First-principles data

1. IrCoAl2 (space group Fm-3m): MACE-MPA-0 (machine-learned potential) V/N 12.8 Å^3/atom
2. BaSrZr2O6 (space group R3m): PBE harmonic average of the effective mass of holes over crystal directions 1.252 m_0
3. MoWS2Se2 (space group P-6m2): PBE+D3(BJ) V/N 18.5 Å^3/atom
4. ZrSiC2 (space group P63mc), +3% biaxial strain in the (0001) plane: HSE06 computed smallest valence-to-conduction band gap at the same k-point 1.733 eV
5. In3NPAs (space group P3m1): r²SCAN V/N 23.0 Å^3/atom
6. Mn2Zn2N (space group Cmmm): MACE-MPA-0 (machine-learned potential) (remark: not the ground state) wavenumber of the lowest-lying optical phonon at the Brillouin zone centre (negative if imaginary) 85.33 1/cm
7. ZrMo3N4 (space group P-3m1), at 9 GPa: PBEsol DOS within ~0.2 eV of EF 0.365 states/eV per atom
8. CdHg3SeTe3 (space group P4/mmm): PET-OMat-S (machine-learned potential) V/N 28.0 Å^3/atom
9. MgCdTe2 (space group P-4m2), uniaxial ε_[001] = -2.4%, ε⊥ = 0: PBE wavenumber of the lowest-lying optical phonon at the Brillouin zone centre (negative if imaginary) 41.74 1/cm
10. In2AlAs3 (space group I-4m2), biaxially strained by -3.6% in the (110) plane: PET-OMat-S (machine-learned potential) V/N 26.4 Å^3/atom
11. TiPtSe4 (space group P2/m): PBE+D3(BJ) unit cell dimension a 5.645 Å, lattice parameter b 3.644 Å, length of lattice vector c 6.046 Å, density 7.465 g/cm^3, mean NN distance 2.539 Å, ∠(a, c) of the conventional cell 91.64 deg
12. FeCo2Ni (space group P4/mmm): MACE-MPA-0 (machine-learned potential) Hill-averaged shear modulus GH 78.98 GPa, isotropic Young's modulus in the Voigt–Reuss–Hill (VRH) scheme 205.9 GPa, elastic stiffness constant C11 241.3 GPa, elastic stiffness constant C12 154.3 GPa, elastic stiffness constant C13 143.8 GPa, elastic stiffness constant C33 211.7 GPa
13. Ta2VSi6 (space group C222): PBE DOS within ~0.2 eV of EF 0.401 states/eV per atom
14. hexagonal molybdenum(IV) telluride, uniaxial [1-100] strain of +2.4%: rVV10 V/N 26.9 Å^3/atom [measured: unstrained MoTe2 (P63/mmc): volume = 24.96 Å³/atom (diffraction)]
15. 4H-BaRuO3 (space group P63/mmc): PBEsol V/N 13.3 Å^3/atom [measured: BaRuO3 (R-3m): volume = 13.78 Å³/atom (diffraction)]
16. MgZnO2 (space group P-6m2), biaxially strained by -1% in the (10-10) plane: r²SCAN energy difference ΔE with respect to the unstrained lattice 1.264 meV per atom, mean in-plane stress (negative in compression) -1.794 GPa
17. HfTaC2 (space group Cm), biaxially strained by -3% in the (001) plane: r²SCAN (remark: doubtful) energy difference ΔE with respect to the unstrained lattice 48.67 meV per atom
18. Sr3CoGe5O14 (space group P321): r²SCAN magnetization M 0.13 Bohr magnetons per atom
19. Zr3VS8 (space group P2/m): PBE+D3(BJ) density 3.952 g/cm^3, mean NN distance 2.487 Å, unit cell dimension a 6.129 Å, lattice parameter b 3.538 Å, length of lattice vector c 11.26 Å, ∠(a, c) of the conventional cell 90.16 deg
20. Ni3Ag3Sn2 (space group Pmm2): PBEsol V/N 15.3 Å^3/atom
21. Ta3VO10 (space group Pm): LDA harmonic average of the effective mass of holes over crystal directions 2.732 m_0
22. Hg2Mg2S3Se (space group P3m1): PET-OMat-S (machine-learned potential) K0 50 GPa
23. Pt3Cd3SnSb (space group Pm), -1% biaxial strain in the (100) plane: PBE energy difference ΔE with respect to the unstrained lattice 1.330 meV per atom, mean in-plane stress (negative in compression) -0.929 GPa
24. Fe2CoNi (space group Pmma): SevenNet-l3i5 (machine-learned potential) V/N 11.4 Å^3/atom